Computed values

NSe2 in Im-3, No. 204 was studied in r²SCAN+rVV10, where its computed min. direct gap equals 0.398 eV.

Within DFT-PBEsol, BaCa3Te4 in P4/mmm, No. 123 (under 2 GPa pressure) is found to have a computed min. direct gap of 1.143 eV.

Within MN15-L, Cs2F6NaRh in Fm-3m, No. 225 (+3% equibiaxial strain in (001)) is found to have a computed min. direct gap of 2.710 eV.

AsGa6P3Sb2 in P3m1, No. 156 was studied in r²SCAN0, where its computed min. direct gap equals 1.199 eV.

AlB2N3 in Cm, No. 8 was studied in hybrid DFT (HSE06), where its computed min. direct gap equals 4.622 eV.

Within evGW@r²SCAN, As3Be4Rb in P4/mmm, No. 123 is found to have a computed min. direct gap of 1.683 eV.

Within RS-DDH, Be2CdSe4Zn in Amm2, No. 38 is found to have a computed min. direct gap of 3.000 eV.

Within TM, beta-Cu2HgI4 in I-42m (-3% uniaxial strain along [001]) is found to have a computed min. direct gap of 0.744 eV. When Cu2HgI4 (I-42m) is measured, the band gap is 1.96 eV (film, optical measurement).